Relaxed structures from a DFT study of Co on Y's site in YOF (R-3m)

They can include metastable forms and reference structures, such as a clean host or a free molecule. Learned potentials proposed many of the starting structures, and made any amorphous part.

A periodic cell (CoF22O22Y21, atomic moments summing to 3.8 μB), relaxed in r2SCAN:
66
Lattice="7.5924 -6.5752 0 -7.5924 -2.1917 6.2998 -1.8981 -7.6711 -6.2998" pbc="T T T"
F 0.041 -8.825 -5.645
Y 3.78 -13.155 -4.609
Y -1.896 -9.885 -4.623
Y 1.9 -9.86 -4.55
O -1.887 -7.656 -4.249
O 1.94 -14.204 -3.963
O 3.784 -11.034 -3.984
O 1.861 -7.638 -3.98
O -0.034 -10.927 -3.935
O -5.721 -9.865 -2.337
O 1.939 -9.875 -2.322
O 5.683 -9.852 -2.322
O -1.91 -9.555 -2.291
Co -1.839 -7.696 -2.283
O -3.559 -6.721 -2.291
O -0.263 -6.741 -2.269
O 0.032 -13.142 -2.247
Y 3.852 -11.018 -1.723
Y -3.82 -10.917 -1.728
Y 0.036 -10.914 -1.701
Y -5.612 -7.687 -1.716
Y 1.887 -7.716 -1.712
Y 5.679 -7.666 -1.741
Y -0.053 -4.41 -1.699
F 1.99 -12.063 -0.758
F -1.916 -11.897 -0.802
F 1.795 -5.542 -0.8
F -5.662 -12.026 -0.706
F -7.563 -8.784 -0.674
F 3.763 -8.818 -0.698
F -0.041 -2.204 -0.683
F -4.006 -8.915 -0.557
F 0.218 -8.9 -0.551
F -1.893 -5.244 -0.561
F -1.868 -14.131 0.615
F 0.001 -11.118 0.698
F 5.631 -7.702 0.659
F -5.735 -7.598 0.7
F 1.978 -7.593 0.731
F 0.09 -4.365 0.716
F 3.707 -4.373 0.669
F -3.791 -11.044 0.774
F -1.908 -7.653 0.793
F -3.841 -4.372 0.769
Y -1.9 -12.063 1.75
Y -7.562 -8.753 1.661
Y -3.769 -8.751 1.73
Y 3.781 -8.769 1.731
Y -0.032 -8.727 1.727
Y -1.91 -5.505 1.738
Y -5.713 -5.478 1.779
Y 1.906 -5.467 1.798
O -1.884 -9.874 2.287
O 1.85 -9.848 2.288
O -3.827 -6.574 2.325
O 0.02 -6.548 2.311
O -1.853 -3.274 2.321
O -7.598 -6.65 2.375
O -3.796 -8.784 4.029
O -0.024 -8.738 4.038
O -5.725 -5.462 4.037
O -1.913 -5.48 4.023
Y -3.819 -6.572 4.566
Y 0 -6.542 4.564
Y -5.716 -3.274 4.55
F -1.918 -7.651 5.647

A periodic cell (CoF22O22Y21, charge +2), relaxed in r2SCAN with forces of up to 0.11 eV/Å left:
66
Lattice="7.5924 -6.5752 0 -7.5924 -2.1917 6.2998 -1.8981 -7.6711 -6.2998" pbc="T T T"
F -0.018 -8.804 -5.608
Y 3.713 -13.118 -4.706
Y -1.9 -9.93 -4.67
Y 1.876 -9.854 -4.522
O -1.915 -7.623 -4.189
O 1.988 -14.173 -3.895
O 3.773 -11.082 -3.94
O -0.065 -10.912 -3.858
O 1.838 -7.627 -3.95
Co -1.898 -7.652 -2.428
O 1.989 -9.876 -2.303
O 5.687 -9.815 -2.338
O -1.888 -9.334 -2.332
O -3.374 -6.809 -2.296
O -0.411 -6.84 -2.318
O 0.037 -13.176 -2.209
Y 5.696 -7.635 -1.768
Y -3.92 -10.991 -1.674
Y 3.891 -10.927 -1.684
Y -5.685 -7.763 -1.674
Y 1.955 -7.746 -1.678
Y -0.054 -4.333 -1.679
Y 0.152 -10.978 -1.641
F -1.914 -11.778 -0.918
F 1.707 -5.59 -0.938
F 2.098 -12.127 -0.846
F -5.714 -12.03 -0.668
F -7.561 -8.798 -0.674
F 3.799 -8.811 -0.68
F -0.05 -2.196 -0.689
F -4.017 -8.95 -0.568
F -1.87 -5.215 -0.565
F 0.265 -8.932 -0.541
F -1.874 -14.121 0.591
F 0.028 -11.231 0.669
F 5.667 -7.679 0.672
F -5.741 -7.593 0.687
F 2.036 -7.538 0.736
F 0.145 -4.351 0.702
F 3.651 -4.394 0.666
F -3.806 -11.096 0.789
F -1.913 -7.638 0.79
F -3.83 -4.356 0.778
Y -7.518 -8.732 1.612
Y -3.75 -8.756 1.722
Y 3.793 -8.764 1.749
Y -0.034 -8.699 1.714
Y -1.926 -5.515 1.743
Y -1.895 -12.071 1.753
Y -5.702 -5.477 1.798
Y 1.901 -5.464 1.851
O -1.863 -9.88 2.253
O 1.841 -9.837 2.266
O -3.839 -6.587 2.321
O 0.013 -6.522 2.312
O -7.595 -6.696 2.416
O -1.815 -3.264 2.373
O -3.782 -8.8 4.023
O -0.03 -8.711 4.032
O -1.961 -5.494 4.038
O -5.737 -5.441 4.034
O -3.857 -2.219 3.965
Y -5.748 -3.271 4.533
Y -3.859 -6.592 4.551
Y -0.032 -6.529 4.551
F -1.939 -7.641 5.638

A periodic cell (CoF22O22Y21, charge +2, atomic moments summing to 1.9 μB), relaxed in r2SCAN with forces of up to 0.14 eV/Å left:
66
Lattice="7.5924 -6.5752 0 -7.5924 -2.1917 6.2998 -1.8981 -7.6711 -6.2998" pbc="T T T"
F -0.032 -8.788 -5.585
Y 3.685 -13.12 -4.714
Y -1.901 -9.908 -4.633
Y 1.887 -9.858 -4.528
O -1.911 -7.555 -4.158
O 1.874 -7.633 -3.982
O 1.961 -14.18 -3.933
O 3.79 -11.107 -3.917
O -0.059 -10.915 -3.875
Co -1.898 -7.547 -2.392
O 1.996 -9.864 -2.315
O 5.693 -9.816 -2.313
O -1.894 -9.286 -2.343
O -0.298 -6.969 -2.257
O 0.033 -13.176 -2.226
O -3.479 -6.891 -2.243
Y 5.7 -7.632 -1.763
Y -3.922 -10.972 -1.689
Y 0.148 -10.968 -1.657
Y 3.879 -10.921 -1.676
Y -5.69 -7.751 -1.695
Y 1.949 -7.742 -1.688
Y -0.038 -4.317 -1.655
F -1.913 -11.75 -0.971
F 1.721 -5.574 -0.89
F 2.083 -12.108 -0.847
F -5.721 -12.006 -0.666
F -7.559 -8.801 -0.668
F 3.805 -8.802 -0.671
F -0.037 -2.185 -0.68
F -1.869 -5.288 -0.613
F -4.061 -8.978 -0.539
F 0.291 -8.985 -0.51
F -1.868 -14.103 0.576
F 0.013 -11.295 0.665
F 5.694 -7.666 0.688
F -5.753 -7.569 0.676
F 2.01 -7.552 0.734
F 3.668 -4.375 0.661
F 0.101 -4.339 0.714
F -3.777 -11.134 0.79
F -1.909 -7.645 0.781
F -3.818 -4.364 0.763
Y -7.481 -8.74 1.602
Y -3.737 -8.762 1.721
Y 3.784 -8.764 1.741
Y -0.03 -8.695 1.718
Y -1.927 -5.508 1.738
Y -1.888 -12.087 1.776
Y -5.706 -5.485 1.797
Y 1.891 -5.46 1.83
O -1.854 -9.888 2.263
O 1.837 -9.85 2.26
O -3.837 -6.588 2.314
O 0.005 -6.519 2.306
O -1.826 -3.26 2.367
O -7.598 -6.734 2.454
O -3.78 -8.795 4.026
O -0.026 -8.702 4.034
O -1.966 -5.489 4.034
O -5.734 -5.439 4.035
O -3.867 -2.209 3.951
Y -3.855 -6.587 4.545
Y -0.029 -6.514 4.546
Y -5.746 -3.266 4.53
F -1.94 -7.639 5.64

A periodic cell (CoF22O22Y21, charge +2, atomic moments summing to 3.8 μB), relaxed in r2SCAN with forces of up to 0.14 eV/Å left:
66
Lattice="7.5924 -6.5752 0 -7.5924 -2.1917 6.2998 -1.8981 -7.6711 -6.2998" pbc="T T T"
F 0.002 -8.807 -5.603
Y 3.704 -13.125 -4.727
Y -1.899 -9.895 -4.666
Y 1.886 -9.851 -4.528
O -1.912 -7.559 -4.259
O 1.867 -7.627 -3.974
O 1.969 -14.171 -3.928
O 3.793 -11.116 -3.906
O -0.077 -10.896 -3.867
Co -1.897 -7.624 -2.409
O 1.989 -9.869 -2.316
O 5.692 -9.805 -2.312
O -0.307 -6.998 -2.27
O 0.038 -13.168 -2.228
O -1.908 -9.351 -2.224
O -3.467 -6.939 -2.239
Y 5.699 -7.622 -1.767
Y -3.903 -10.966 -1.685
Y 3.879 -10.908 -1.67
Y -5.69 -7.755 -1.691
Y 1.947 -7.744 -1.686
Y -0.044 -4.305 -1.654
Y 0.136 -10.968 -1.649
F -1.914 -11.791 -0.939
F 1.706 -5.576 -0.894
F 2.096 -12.111 -0.85
F -5.707 -12.012 -0.676
F -7.561 -8.8 -0.676
F 3.792 -8.803 -0.677
F -0.036 -2.174 -0.678
F -1.868 -5.285 -0.618
F -4.073 -8.982 -0.522
F 0.293 -8.982 -0.503
F -1.866 -14.072 0.565
F 0.018 -11.292 0.669
F 5.66 -7.68 0.666
F -5.763 -7.563 0.679
F 2.016 -7.544 0.739
F 3.662 -4.368 0.663
F 0.103 -4.324 0.709
F -3.781 -11.134 0.801
F -1.911 -7.639 0.801
F -3.808 -4.356 0.77
Y -7.502 -8.746 1.593
Y -3.74 -8.756 1.727
Y 3.785 -8.756 1.743
Y -0.031 -8.688 1.723
Y -1.922 -5.505 1.736
Y -1.889 -12.082 1.773
Y -5.707 -5.481 1.8
Y 1.894 -5.454 1.831
O -1.856 -9.883 2.262
O 1.84 -9.846 2.26
O -3.84 -6.58 2.315
O 0.012 -6.508 2.302
O -1.807 -3.24 2.369
O -7.603 -6.737 2.46
O -3.859 -2.21 3.95
O -3.785 -8.788 4.03
O -0.024 -8.699 4.032
O -1.963 -5.48 4.022
O -5.736 -5.437 4.037
Y -3.851 -6.577 4.543
Y -0.028 -6.507 4.545
Y -5.739 -3.262 4.527
F -1.939 -7.629 5.632

A periodic cell (CoF22O22Y21, charge +4), relaxed in r2SCAN with forces of up to 0.40 eV/Å left:
66
Lattice="7.5924 -6.5752 0 -7.5924 -2.1917 6.2998 -1.8981 -7.6711 -6.2998" pbc="T T T"
F -0.2 -8.691 -5.452
Y 3.597 -13.036 -4.846
Y -1.95 -9.902 -4.655
Y 1.84 -9.828 -4.499
O 1.815 -7.602 -3.962
O 1.989 -14.149 -3.882
O 3.743 -11.08 -3.899
O -0.074 -10.939 -3.904
O -2.213 -7.445 -3.836
O -2.64 -7.268 -2.507
O 5.7 -9.742 -2.383
O -0.038 -13.214 -2.264
O -1.525 -9.503 -2.265
O 1.941 -9.827 -2.246
O -0.155 -6.984 -2.18
Y 0.166 -11.068 -1.668
Y 3.888 -10.79 -1.675
Y -5.817 -7.82 -1.66
Y 2.013 -7.69 -1.662
Y -0.057 -4.302 -1.681
Y -3.967 -10.996 -1.638
Co -1.374 -7.999 -1.513
F 2.253 -12.248 -1.033
F -1.941 -11.831 -0.849
F 1.739 -5.529 -0.821
F -3.971 -8.874 -0.661
F 3.866 -8.724 -0.654
F -1.915 -5.232 -0.673
F -0.029 -2.2 -0.691
F -5.815 -11.972 -0.6
F -7.62 -8.817 -0.64
F 0.092 -8.866 -0.538
F -1.893 -7.595 0.242
F -1.944 -14.189 0.615
F 0.098 -11.254 0.622
F 3.618 -4.358 0.628
F -5.813 -7.605 0.692
F 1.989 -7.587 0.746
F 5.758 -7.592 0.673
F -3.85 -4.317 0.738
F 0.032 -4.325 0.728
F -3.847 -11.071 0.785
Y -1.904 -12.051 1.716
Y -3.832 -8.775 1.677
Y -7.615 -8.725 1.676
Y -1.938 -5.41 1.71
Y 0.028 -8.73 1.766
Y 3.788 -8.74 1.768
Y -5.689 -5.49 1.774
Y 1.846 -5.477 1.778
O -1.878 -9.792 2.159
O -3.768 -6.608 2.216
O 1.847 -9.857 2.281
O -0.089 -6.546 2.251
O -7.64 -6.699 2.431
O -1.841 -3.204 2.403
O -3.798 -8.769 3.966
O -0.026 -8.705 4.02
O -5.725 -5.469 3.982
O -2.007 -5.44 4.012
O -3.89 -2.24 3.973
Y -1.896 -9.789 4.496
Y -3.866 -6.579 4.506
Y -0.088 -6.518 4.533
Y -5.767 -3.291 4.548
F -1.988 -7.612 5.541

A periodic cell (CoF22O22Y21, charge +4, atomic moments summing to 1.8 μB), relaxed in r2SCAN with forces of up to 0.14 eV/Å left:
66
Lattice="7.5924 -6.5752 0 -7.5924 -2.1917 6.2998 -1.8981 -7.6711 -6.2998" pbc="T T T"
F -0.013 -8.797 -5.6
Y 3.704 -13.106 -4.761
Y 1.874 -9.857 -4.506
O -1.923 -7.623 -4.188
O 2.017 -14.165 -3.879
O 3.785 -11.107 -3.921
O 1.835 -7.624 -3.931
O -0.065 -10.914 -3.85
Co -1.927 -7.64 -2.447
O 1.991 -9.877 -2.294
O 5.69 -9.798 -2.347
O -1.887 -9.301 -2.314
O -0.449 -6.86 -2.304
O 0.027 -13.181 -2.213
O -3.359 -6.824 -2.237
Y 5.698 -7.632 -1.766
Y -3.934 -10.989 -1.653
Y 3.886 -10.892 -1.669
Y -5.712 -7.766 -1.663
Y 1.953 -7.756 -1.661
Y -0.063 -4.323 -1.667
Y 0.165 -10.989 -1.631
F -1.922 -11.779 -0.909
F 1.697 -5.595 -0.935
F 2.108 -12.137 -0.844
F -5.717 -12.046 -0.674
F -7.566 -8.801 -0.681
F 3.808 -8.788 -0.68
F -0.037 -2.197 -0.694
F -4.028 -8.951 -0.579
F 0.253 -8.926 -0.554
F -1.879 -5.21 -0.578
F -1.88 -14.144 0.592
F 0.035 -11.216 0.689
F 5.687 -7.674 0.667
F -5.734 -7.594 0.7
F 0.13 -4.362 0.715
F 3.66 -4.398 0.666
F -3.814 -11.097 0.808
F -1.921 -7.637 0.8
F 2.04 -7.548 0.759
F -3.823 -4.344 0.794
Y -7.503 -8.74 1.599
Y 0.019 -2.274 1.616
Y -1.895 -12.087 1.744
Y -3.75 -8.768 1.705
Y 3.823 -8.753 1.743
Y -0.038 -8.702 1.688
Y -1.912 -5.512 1.712
Y -5.696 -5.472 1.784
Y 1.912 -5.464 1.847
O -1.863 -9.881 2.26
O 1.847 -9.832 2.284
O -3.835 -6.584 2.338
O 0.014 -6.529 2.318
O -7.595 -6.712 2.43
O -1.797 -3.252 2.401
O -3.786 -8.795 4.004
O -0.016 -8.715 4.005
O -5.737 -5.451 4.016
O -1.963 -5.493 4.003
O -3.869 -2.226 3.953
Y -3.875 -6.597 4.566
Y -0.026 -6.522 4.556
Y -5.743 -3.284 4.555
F -1.943 -7.636 5.599

A periodic cell (CoF22O22Y21, charge -2, atomic moments summing to 2 μB), relaxed in r2SCAN with forces of up to 0.20 eV/Å left:
66
Lattice="7.5924 -6.5752 0 -7.5924 -2.1917 6.2998 -1.8981 -7.6711 -6.2998" pbc="T T T"
F 0.057 -8.816 -5.651
Y -1.88 -9.854 -4.577
Y 1.923 -9.862 -4.559
Y 3.784 -13.151 -4.524
O -1.926 -7.65 -4.265
O 0.036 -10.977 -4.009
O 3.826 -10.946 -4.03
O 1.937 -7.672 -4.036
Co -1.205 -8.069 -2.37
O 0.017 -13.149 -2.271
O -5.713 -9.889 -2.324
O -1.872 -9.87 -2.316
O 1.945 -9.884 -2.312
O 5.703 -9.846 -2.304
O 0.031 -6.599 -2.291
O -3.96 -6.489 -2.344
Y 3.823 -11.012 -1.729
Y -3.773 -10.906 -1.742
Y 0.026 -10.926 -1.739
Y -5.647 -7.668 -1.728
Y 1.89 -7.705 -1.746
Y 5.681 -7.669 -1.728
Y -0.042 -4.436 -1.711
F -5.666 -12.055 -0.702
F -1.891 -12.012 -0.728
F -7.59 -8.793 -0.676
F 3.773 -8.781 -0.695
F 1.902 -5.486 -0.686
F -0.014 -2.19 -0.678
F 1.866 -12.013 -0.623
F -3.97 -8.86 -0.605
F 0.151 -8.874 -0.551
F -1.898 -5.287 -0.587
F -1.873 -14.163 0.635
F 5.628 -7.708 0.647
F -3.762 -10.999 0.689
F -0.035 -11.016 0.74
F -5.732 -7.626 0.713
F 1.922 -7.647 0.703
F -3.843 -4.374 0.733
F 0.06 -4.376 0.712
F 3.801 -4.385 0.681
F -1.898 -7.653 0.848
Y -1.895 -12.055 1.741
Y -7.59 -8.785 1.729
Y 3.782 -8.781 1.727
Y -3.769 -8.742 1.7
Y -0.036 -8.742 1.729
Y -1.9 -5.495 1.716
Y -5.729 -5.479 1.761
Y 1.917 -5.487 1.755
O -1.907 -9.868 2.305
O 1.859 -9.862 2.298
O -7.608 -6.602 2.331
O -3.828 -6.552 2.314
O 0.026 -6.553 2.311
O 3.783 -6.611 2.279
O -1.89 -3.282 2.283
O -3.795 -8.759 4.013
O -0.015 -8.755 4.026
O -5.715 -5.48 4.038
O -1.892 -5.475 4.008
Y -3.796 -6.569 4.566
Y 0.007 -6.555 4.576
Y -5.706 -3.285 4.559
F -1.9 -7.659 5.616

A periodic cell (CoF22O22Y21, charge -4), relaxed in r2SCAN with forces of up to 0.14 eV/Å left:
66
Lattice="7.5924 -6.5752 0 -7.5924 -2.1917 6.2998 -1.8981 -7.6711 -6.2998" pbc="T T T"
F 0.093 -8.835 -5.723
O -2.04 -7.575 -4.597
Y 3.725 -13.127 -4.539
Y 1.877 -9.824 -4.542
Y -1.83 -9.748 -4.549
Y -0.053 -6.685 -4.516
O 0.044 -11.018 -4.055
O 3.824 -10.953 -4.055
O 2.03 -9.947 -2.367
Co -0.882 -8.249 -2.447
O 0.009 -13.157 -2.277
O -5.731 -9.875 -2.32
O -1.941 -9.804 -2.336
O 5.683 -9.841 -2.29
O -0.036 -6.576 -2.266
O -3.973 -6.494 -2.336
Y -3.76 -10.878 -1.761
Y 0.014 -10.775 -1.776
Y 1.761 -7.788 -1.756
Y 3.818 -11.027 -1.729
Y 5.648 -7.668 -1.704
Y -5.667 -7.649 -1.712
Y -0.047 -4.463 -1.698
F -1.893 -11.941 -0.787
F -5.644 -12.056 -0.718
F -7.593 -8.793 -0.675
F 3.715 -8.809 -0.703
F 1.874 -5.48 -0.709
F -0.022 -2.191 -0.68
F 1.853 -11.99 -0.612
F -3.992 -8.856 -0.592
F -1.915 -5.284 -0.566
F 0.598 -9.144 -0.275
F -1.835 -14.033 0.579
F 5.521 -7.75 0.606
F 3.775 -4.398 0.647
F -3.739 -10.995 0.69
F -5.734 -7.602 0.714
F -3.859 -4.375 0.746
F 0.039 -4.398 0.728
F -0.083 -11.104 0.821
F -1.86 -7.668 0.829
F 1.965 -7.554 0.756
Y 3.758 -8.778 1.727
Y -3.772 -8.736 1.713
Y -1.898 -5.468 1.723
Y -1.902 -12.061 1.764
Y -0.044 -8.745 1.788
Y -5.762 -5.492 1.76
Y 1.903 -5.483 1.773
O -5.597 -9.838 2.234
O -1.911 -9.859 2.328
O 1.847 -9.867 2.321
O 0.003 -6.558 2.33
O 3.779 -6.608 2.308
O -3.823 -6.543 2.303
O -1.916 -3.276 2.28
O -7.615 -6.619 2.374
O -3.776 -8.736 4.015
O -5.709 -5.475 4.039
O -1.894 -5.479 4.007
O -0.025 -8.75 4.055
Y -3.803 -6.574 4.56
Y 0.019 -6.528 4.598
Y -5.708 -3.285 4.566
F -1.899 -7.635 5.629

A periodic cell (CoF22O22Y21, charge -4, atomic moments summing to 1.9 μB), relaxed in r2SCAN with forces of up to 0.21 eV/Å left:
66
Lattice="7.5924 -6.5752 0 -7.5924 -2.1917 6.2998 -1.8981 -7.6711 -6.2998" pbc="T T T"
F 0.083 -8.797 -5.652
Y 1.942 -9.877 -4.565
Y 3.821 -13.25 -4.482
Y -1.971 -9.802 -4.494
O -1.781 -7.612 -4.207
O 3.833 -10.962 -3.988
O 0.05 -10.925 -4.001
O 1.963 -7.701 -4.026
Co -2.876 -8.241 -2.506
O -0.005 -13.13 -2.27
O -1.803 -9.951 -2.257
O 1.949 -9.858 -2.311
O 5.71 -9.829 -2.303
O 0.245 -6.45 -2.334
O -3.824 -6.461 -2.223
Y -3.789 -10.825 -1.814
Y -5.581 -7.734 -1.789
Y 3.836 -10.967 -1.705
Y 0.03 -10.923 -1.73
Y 1.89 -7.674 -1.71
Y 5.695 -7.664 -1.741
Y -0.011 -4.417 -1.71
F -5.659 -12.074 -0.702
F -1.901 -12.048 -0.683
F -7.605 -8.762 -0.671
F 3.805 -8.77 -0.662
F -0.023 -2.169 -0.669
F 1.878 -12.022 -0.64
F 0.194 -8.846 -0.599
F 1.981 -5.435 -0.619
F -1.869 -5.276 -0.59
F -3.961 -8.865 -0.506
F 5.657 -7.677 0.582
F -1.877 -14.18 0.659
F -3.762 -11.015 0.699
F -0.034 -10.979 0.709
F -5.715 -7.618 0.725
F 1.931 -7.637 0.704
F -3.859 -4.389 0.718
F 0.071 -4.363 0.693
F 3.843 -4.343 0.689
F -1.903 -7.69 0.827
Y -1.908 -12.063 1.728
Y -3.77 -8.753 1.745
Y -0.002 -8.743 1.694
Y -5.71 -5.45 1.746
Y -1.901 -5.542 1.704
Y -7.538 -8.749 1.785
Y 3.914 -8.688 1.827
Y 1.885 -5.422 1.76
O 3.686 -6.495 2.243
O -1.909 -3.436 2.209
O -1.898 -9.87 2.298
O 1.856 -9.855 2.291
O -3.833 -6.566 2.323
O 0.03 -6.569 2.295
O -7.611 -6.526 2.297
O -3.776 -8.755 4.033
O -0.025 -8.743 4.009
O -5.7 -5.478 4.033
O -1.883 -5.511 3.999
O -3.945 -2.275 4.043
Y -3.773 -6.549 4.587
Y 0.018 -6.538 4.58
Y -5.751 -3.294 4.582
F -1.886 -7.661 5.63

A periodic cell (CoF22O22Y21, charge -3, atomic moments summing to 1.2 μB), relaxed in r2SCAN with forces of up to 0.16 eV/Å left:
66
Lattice="7.5924 -6.5752 0 -7.5924 -2.1917 6.2998 -1.8981 -7.6711 -6.2998" pbc="T T T"
F 0.09 -8.811 -5.667
Y 1.944 -9.877 -4.572
Y 3.83 -13.216 -4.523
Y -1.93 -9.816 -4.54
O -1.806 -7.628 -4.252
O 3.837 -10.987 -3.993
O 0.034 -10.928 -4.008
O 1.958 -7.703 -4.039
Co -2.781 -8.186 -2.462
O 0.014 -13.131 -2.28
O -1.854 -9.9 -2.304
O 1.943 -9.873 -2.327
O 5.698 -9.834 -2.308
O -3.814 -6.536 -2.264
O 0.232 -6.459 -2.347
Y -3.786 -10.864 -1.797
Y -5.617 -7.714 -1.767
Y 3.835 -10.996 -1.723
Y 0.011 -10.907 -1.74
Y 1.886 -7.678 -1.73
Y 5.694 -7.667 -1.742
Y -0.013 -4.422 -1.72
F -5.651 -12.062 -0.723
F -1.897 -12.019 -0.725
F 1.892 -12.029 -0.67
F -7.584 -8.769 -0.689
F 3.795 -8.79 -0.681
F -0.02 -2.159 -0.679
F 0.185 -8.851 -0.614
F 1.972 -5.43 -0.623
F -1.88 -5.282 -0.599
F -4.005 -8.897 -0.502
F -1.868 -14.162 0.634
F 5.64 -7.687 0.618
F -3.756 -11.041 0.699
F -0.031 -10.984 0.696
F -5.728 -7.607 0.72
F 1.934 -7.637 0.692
F -3.858 -4.386 0.712
F 0.061 -4.357 0.699
F 3.84 -4.351 0.692
F -1.907 -7.672 0.831
Y -1.902 -12.06 1.729
Y -3.769 -8.748 1.74
Y -0.019 -8.736 1.685
Y -5.717 -5.458 1.742
Y -1.898 -5.515 1.699
Y -7.544 -8.747 1.777
Y 3.83 -8.739 1.76
Y 1.909 -5.439 1.751
O -1.921 -3.362 2.228
O -1.898 -9.868 2.296
O 1.859 -9.849 2.275
O -3.829 -6.558 2.317
O 0.036 -6.556 2.285
O -7.612 -6.529 2.296
O 3.739 -6.546 2.258
O -3.779 -8.753 4.031
O -0.017 -8.742 4
O -5.703 -5.465 4.026
O -1.879 -5.496 3.991
O -3.89 -2.242 3.988
Y -3.782 -6.55 4.572
Y 0.022 -6.54 4.564
Y -5.731 -3.281 4.566
F -1.883 -7.66 5.626

A periodic cell (CoF22O22Y21, charge -1, atomic moments summing to 2.9 μB), relaxed in r2SCAN:
66
Lattice="7.5924 -6.5752 0 -7.5924 -2.1917 6.2998 -1.8981 -7.6711 -6.2998" pbc="T T T"
F 0.05 -8.818 -5.641
Y 3.814 -13.169 -4.571
Y 1.908 -9.864 -4.56
Y -1.894 -9.848 -4.575
O -1.895 -7.663 -4.21
O 3.792 -11.008 -3.993
O -0.006 -10.944 -3.977
O 1.893 -7.655 -4.006
O 0.02 -13.138 -2.265
O -5.717 -9.867 -2.328
O 1.922 -9.873 -2.323
O 5.683 -9.855 -2.315
O -1.896 -9.709 -2.301
O -3.667 -6.659 -2.279
O -0.119 -6.665 -2.285
Co -1.896 -7.672 -2.07
Y 3.83 -11.01 -1.726
Y -3.781 -10.902 -1.742
Y -0.009 -10.894 -1.728
Y -5.632 -7.677 -1.72
Y 1.851 -7.691 -1.732
Y 5.678 -7.674 -1.734
Y -0.046 -4.443 -1.714
F -5.665 -12.038 -0.705
F -1.909 -11.967 -0.746
F 1.943 -12.048 -0.715
F -7.578 -8.781 -0.679
F 3.763 -8.804 -0.696
F 1.855 -5.504 -0.725
F -0.03 -2.192 -0.684
F -3.958 -8.873 -0.591
F 0.164 -8.862 -0.584
F -1.903 -5.303 -0.594
F -1.875 -14.155 0.637
F -0.009 -11.056 0.701
F -3.782 -11.024 0.735
F -1.904 -7.662 0.746
F 5.627 -7.702 0.66
F -5.73 -7.62 0.705
F 1.951 -7.62 0.721
F -3.839 -4.377 0.74
F 0.06 -4.373 0.713
F 3.76 -4.38 0.673
Y -1.9 -12.064 1.747
Y -7.599 -8.776 1.729
Y -3.779 -8.752 1.719
Y 3.783 -8.77 1.734
Y -0.031 -8.741 1.716
Y -1.9 -5.496 1.723
Y -5.715 -5.479 1.762
Y 1.909 -5.467 1.77
O -1.896 -9.868 2.291
O 1.857 -9.854 2.29
O -7.6 -6.609 2.343
O -3.813 -6.569 2.312
O 0.018 -6.56 2.303
O 3.821 -6.549 2.321
O -1.88 -3.282 2.299
O -3.803 -8.77 4.021
O -0.019 -8.751 4.022
O -5.714 -5.479 4.029
O -1.893 -5.477 4.011
Y -3.801 -6.565 4.566
Y 0.01 -6.555 4.566
Y -5.71 -3.285 4.561
F -1.903 -7.658 5.636

A periodic cell (CoF22O22Y21, charge +1, atomic moments summing to 4.7 μB), relaxed in r2SCAN:
66
Lattice="7.5924 -6.5752 0 -7.5924 -2.1917 6.2998 -1.8981 -7.6711 -6.2998" pbc="T T T"
F 0.02 -8.821 -5.628
Y 3.741 -13.131 -4.682
Y -1.896 -9.915 -4.656
Y 1.891 -9.856 -4.54
O -1.904 -7.641 -4.271
O 3.782 -11.071 -3.955
O 1.852 -7.627 -3.972
O 1.975 -14.18 -3.931
O -0.048 -10.923 -3.907
Co -1.893 -7.666 -2.389
O 1.96 -9.871 -2.32
O 5.686 -9.835 -2.327
O -1.892 -9.464 -2.277
O -0.314 -6.794 -2.257
O 0.037 -13.157 -2.233
O -3.463 -6.773 -2.243
Y 5.686 -7.653 -1.756
Y 3.867 -10.961 -1.7
Y -3.858 -10.944 -1.708
Y 0.083 -10.934 -1.677
Y -5.653 -7.722 -1.697
Y 1.905 -7.726 -1.701
Y -0.058 -4.389 -1.69
F -1.916 -11.854 -0.85
F 2.039 -12.086 -0.804
F 1.768 -5.556 -0.831
F -5.682 -12.021 -0.694
F -7.557 -8.791 -0.672
F 3.773 -8.817 -0.693
F -0.044 -2.205 -0.681
F -1.888 -5.226 -0.557
F -4.026 -8.939 -0.549
F 0.255 -8.926 -0.53
F -1.871 -14.12 0.599
F 0.013 -11.181 0.683
F 5.637 -7.698 0.658
F -5.747 -7.586 0.688
F 2.006 -7.571 0.743
F 0.106 -4.359 0.713
F 3.693 -4.375 0.666
F -3.794 -11.077 0.789
F -1.909 -7.647 0.805
F -3.837 -4.362 0.777
Y -7.532 -8.743 1.628
Y -3.756 -8.754 1.73
Y 3.786 -8.767 1.739
Y -0.031 -8.713 1.728
Y -1.918 -5.51 1.741
Y -1.894 -12.068 1.754
Y -5.711 -5.476 1.788
Y 1.906 -5.467 1.816
O -1.872 -9.88 2.274
O 1.846 -9.846 2.281
O -3.836 -6.579 2.322
O 0.02 -6.534 2.31
O -1.831 -3.264 2.345
O -7.599 -6.681 2.395
O -3.795 -8.789 4.029
O -0.026 -8.725 4.042
O -5.736 -5.459 4.037
O -1.935 -5.483 4.028
O -3.839 -2.202 3.961
Y -5.73 -3.277 4.542
Y -3.838 -6.576 4.555
Y -0.013 -6.531 4.553
F -1.929 -7.645 5.644
